Formula & Symmetry & System & Theory & Remark & Result & measured \\
\hline
4H-SiC & - & - & HSEsol & - & calculated largest energy gap near the Fermi level 3.116 eV; calculated gap between the highest occupied and lowest unoccupied levels 3.116 eV & band gap = 3.26 eV (4H, below 5 K) \\
Be$_{4}$CuAl & Cm, no. 8 & neutral Be vacancy (12-fold site), -4.5% biaxial (110) strain, 36-atom supercell, elemental reference states & PBE & - & defect formation enthalpy ΔH$_{f}$ 0.24 eV & - \\
trigonal Te & P3121 & (10-11) surface, 9.6 Å film & WC & doubtful: it includes the strain energy of another functional's geometry & E$_{surf}$ 0.24 J m-2 & - \\
TiGa$_{3}$ & Pm-3m, no. 221 & neutral Ti-on-Ga antisite defect, 32-atom simulation cell & r2SCAN & - & average outward movement of the atoms coordinating the defect site -0.017 angstrom; largest atomic shift in the host crystal 0.108 angstrom & - \\
α-MoB(110) & - & film thickness 6.5 Å & LDA & - & average nearest-neighbor distance 1.985 angstrom; film thickness measured between the outermost atomic centers 5.308 angstrom; shortest interatomic distance d$_{min}$ 1.748 angstrom & - \\
GaSb & - & slab cut parallel to the (110) plane, thickness ≈ 9 Å, N substituted for the outermost Sb & LDA & - & E$_{vac}$ − E$_{F}$ 5.07 eV & - \\
Ni3Cd2Sn2 & C2/m & (110) surface, 8.0 Å film & r2SCAN & - & density of states N(E) averaged over approximately E$_{F}$ ± 0.2 eV 0.622 states/eV per atom & - \\
SiO$_{2}$ & - & slab cut parallel to the (010) plane, thickness ≈ 9 Å, Se substituted for the outermost O & HSE06 & - & ionization potential 6.32 eV & - \\
ordered Zr$_{0.5}$Ti$_{0.5}$O$_{2}$ & C2/m, no. 12 & - & rigid-ion Morse (force field) & - & volume 12.8 Å^3/atom & - \\
HfO$_{2}$ & P4$_{2}$/nmc, no. 137 & - & PW91 & - & calculated direct band gap 4.616 eV & HfO2 (monoclinic, P21/c): smallest direct gap = 5.61 eV (powder, 300 K, diffuse reflectance) \\
BaFe$_{2}$Al$_{9}$ & P6/mmm, no. 191 & - & revTPSS & - & density of states N(E) averaged over approximately E$_{F}$ ± 0.4 eV 0.593 states/eV per atom & - \\
PtGe$_{2}$(100) & Pnnm, no. 58 & film thickness 5.8 Å & PBE & - & calculated energy band gap 0.00 eV & bulk PtGe2 (Pnnm): band gap = 0 eV (metallic, no gap) \\